Task: estimate the GGA-PBEsol result for Zn2TeS (Cm).
Answer: atomic volume 23.2 A^3/atom

Q: What does Tersoff (force field) give for ordered Ge0.3Si0.7 (Imm2) (under an applied pressure of 4 GPa)?
A: The atomic volume is 19.9 A^3/atom.

Experimentally, unstrained VFe (Pm-3m) has a volume of 12.32 Å³/atom (diffraction).
Q: What does revPBE give for B2 VFe (ε_biax = -1% in the (001) plane)?
A: The atomic volume is 12.2 A^3/atom.

Q: What does GGA-PBEsol give for MnHg2Sn2 (Fmmm)?
A: The atomic volume is 22.3 A^3/atom.

Q: What does GGA-PBEsol give for MnFeNi6 (P4/mmm) (ε_biax = +1.2% in the (110) plane)?
A: The atomic volume is 10.9 A^3/atom.

Q: What does PET-OMat-S (machine-learned potential) give for Ta3W2Ru5 (P2/m) (under an applied pressure of 12 GPa)?
A: The atomic volume is 15.0 A^3/atom.

Task: estimate the r²SCAN result for HfZrTiN3 (C2).
Answer: atomic volume 11.1 A^3/atom

Q: What does PET-MAD-S 1.6 (machine-learned potential) give for Sc2AlN3 (P-3m1)?
A: The atomic volume is 10.3 A^3/atom.

Q: What does GGA-PBEsol give for ordered PdGe0.25Si0.75 (P21)?
A: The atomic volume is 14.9 A^3/atom.

Task: estimate the MACE-MPA-0 (machine-learned potential) result for Li2SrTaNbO7 (Cmmm).
Answer: atomic volume 12.4 A^3/atom

In the lab, unstrained BiSBr (Pnma) shows a volume of 26.00 Å³/atom (diffraction).
Task: estimate the PET-OMat-S+D3(BJ) (machine-learned potential) result for demicheleite-(Br) (bismuth sulfide bromide) (Pnma) (+0.75% [010] uniaxial strain).
Answer: atomic volume 26.9 A^3/atom

Experimentally, LiBF4 (P3121) has a volume of 12.67 Å³/atom (200 K, diffraction).
Task: estimate the SevenNet-0+D3(BJ) (machine-learned potential) result for lithium fluoroborate (Cmcm).
Answer: atomic volume 10.5 A^3/atom

Measurements on CoFe (Pm-3m) find a volume of 11.66 Å³/atom (diffraction).
Q: What does GGA-PBEsol give for CoFe (Imma)?
A: The atomic volume is 10.7 A^3/atom.

Q: What does GGA-PBEsol give for Mn2FePtZn4 (Pmmm) (+2% [100] uniaxial strain)?
A: The atomic volume is 13.1 A^3/atom.

Task: estimate the r²SCAN result for YSc3InN5 (Imm2).
Answer: atomic volume 12.4 A^3/atom

Q: What does GGA-PBE give for La3TiAl2O9 (P4/mmm)?
A: The atomic volume is 11.6 A^3/atom.